{"compound": "ruthenium metal (Ru)", "system": "-3.6% biaxial strain in the (11-20) plane", "method": "WC", "volume [Å³/atom]": 12.9, "expt.": "unstrained Ru (P63/mmc): volume = 13.55 Å³/atom (diffraction)"}
{"compound": "SbVSe4", "system": "two-dimensional crystal", "method": "DFT (PBE)", "remark": "not the ground state", "work function [eV]": 5.44}
{"compound": "SiO2", "space_group": "P6222", "system": "+1.2% biaxial strain in the (10-10) plane", "method": "PET-OMat-S (machine-learned potential)", "energy relative to the unstrained cell [meV/atom]": 2.619, "mean in-plane stress, positive in tension [GPa]": 2.492}
{"compound": "PtPdSi2", "space_group": "Pmc21", "system": "+1.5% shear strain between [010] and [100]", "method": "DFT (PBEsol)", "density of states within about 0.2 eV of the Fermi level [states/eV per atom]": 0.241, "energy relative to the unstrained cell [meV/atom]": 0.893, "shear stress [GPa]": 1.290}